Computed values

optB88-vdW run on ordered NiSi0.25Ge0.75 (Pm, no. 6), -1% uniaxial strain along [001] finished: density of states within about 0.2 eV of the Fermi level = 0.279 states/eV per atom
LDA run on GaInNAs (R3m, no. 160), -3% biaxial strain in the (0001) plane, other dimensions held finished: density of states within about 0.2 eV of the Fermi level = 0.117 states/eV per atom
r²SCAN run on NbTa2CN2 (Pm, no. 6), +2.25% uniaxial strain along [010] finished: density of states within about 0.2 eV of the Fermi level = 0.215 states/eV per atom, energy relative to the unstrained cell = 11.07 meV/atom, uniaxial stress, positive in tension = 13.18 GPa
GGA-PBE run on PtNi (R-3m, no. 166) finished: density of states within about 0.2 eV of the Fermi level = 1.481 states/eV per atom, mean Fermi velocity = 3.238 10⁵ m/s, spin polarisation near the Fermi level = -66.60 %, largest spin moment on one atom = 0.794 μB, energy relative to the P2 structure = 4.98 meV/atom; vs experimental value: Ni0.5Pt0.5 (alloy, Fm-3m): ordered moment = 0.28 μB (for Ni, magnetic diffuse neutron scattering)
r²SCAN run on Ge3Si2C3 (P3m1, no. 156) finished: density of states within about 0.2 eV of the Fermi level = 0.118 states/eV per atom
r²SCAN run on ZrTi2PbO6 (R32, no. 155) finished: density of states within about 0.2 eV of the Fermi level = 0.338 states/eV per atom, spin polarisation near the Fermi level = 97.62 %, largest spin moment on one atom = 0.801 μB
GGA-PBEsol run on MnNi (R-3m, no. 166) (remark: doubtful) finished: density of states within about 0.2 eV of the Fermi level = 1.660 states/eV per atom, mean Fermi velocity = 2.787 10⁵ m/s
r²SCAN run on PbAu2Ca2 (P4/mbm, no. 127), -1% uniaxial strain along [110] finished: density of states within about 0.2 eV of the Fermi level = 0.371 states/eV per atom, uniaxial stress, positive in tension = -0.680 GPa
GGA-PBEsol run on orthorhombic Ni3Ta finished: density of states within about 0.2 eV of the Fermi level = 0.634 states/eV per atom
GGA-PBEsol run on PtSn4-type Sn4Ir finished: density of states within about 0.2 eV of the Fermi level = 0.444 states/eV per atom
rev-vdW-DF2 run on CuGeO2 (P4mm), at 1 GPa finished: density of states within about 0.2 eV of the Fermi level = 0.306 states/eV per atom
optB88-vdW run on TiSSe, 2D form finished: density of states within about 0.2 eV of the Fermi level = 0.215 states/eV per atom
GGA-PBE run on Sn4Ag3Au (P2/m, no. 10) finished: density of states within about 0.2 eV of the Fermi level = 0.360 states/eV per atom
optB88-vdW run on SnAuLu (F-43m, no. 216) finished: density of states within about 0.2 eV of the Fermi level = 0.071 states/eV per atom
LDA run on Al2CaGe2 (P-3m1, no. 164) finished: density of states within about 0.2 eV of the Fermi level = 0.121 states/eV per atom
RPBE run on ordered PdSe0.5Te0.5, 2D form finished: density of states within about 0.2 eV of the Fermi level = 1.033 states/eV per atom
GGA-PBEsol run on ordered NiGe0.5Si0.5 (Pmn21, no. 31) (remark: doubtful) finished: density of states within about 0.2 eV of the Fermi level = 0.317 states/eV per atom
TPSS run on copper (Fm-3m, no. 225) finished: density of states within about 0.2 eV of the Fermi level = 0.295 states/eV per atom, mean Fermi velocity = 11.08 10⁵ m/s, shear modulus (Hill average) = 60.90 GPa, Young's modulus (Hill average) = 162.2 GPa, elastic constant C11 = 201.3 GPa, elastic constant C12 = 140.8 GPa; vs experimental value: shear modulus = 48.3 GPa (fcc), Young's modulus = 125 GPa (annealed), C11 = 168.4 GPa (cubic, single crystal, 298 K), C12 = 119.9 GPa (single crystal, 298 K)
LDA+SOC run on face-centered cubic aluminum finished: density of states within about 0.2 eV of the Fermi level = 0.401 states/eV per atom, mean Fermi velocity = 15.18 10⁵ m/s
r²SCAN run on Fe4TaCa (F-43m, no. 216) finished: density of states within about 0.2 eV of the Fermi level = 0.354 states/eV per atom, spin polarisation near the Fermi level = -10.25 %, largest spin moment on one atom = 2.337 μB
LDA run on NiPdPtMn (Pmmm, no. 47) finished: density of states within about 0.2 eV of the Fermi level = 1.084 states/eV per atom, mean Fermi velocity = 2.728 10⁵ m/s, spin polarisation near the Fermi level = 6.75 %, largest spin moment on one atom = 3.440 μB
LDA run on Al2Ir (P4/mmm, no. 123), +1% uniaxial strain along [110] finished: density of states within about 0.2 eV of the Fermi level = 0.313 states/eV per atom, mean Fermi velocity = 8.641 10⁵ m/s
PBE+D3(BJ) run on WNbP2Cl2 (P-6m2, no. 187) (remark: doubtful: the k-mesh, or the interpolation on it, may be too coarse) finished: density of states within about 0.2 eV of the Fermi level = 0.540 states/eV per atom
GGA-PBEsol run on Cr2W2ZrHf (Imm2, no. 44), +0.8% uniaxial strain along [010] finished: density of states within about 0.2 eV of the Fermi level = 0.537 states/eV per atom, energy relative to the unstrained cell = 0.793 meV/atom, uniaxial stress, positive in tension = 1.995 GPa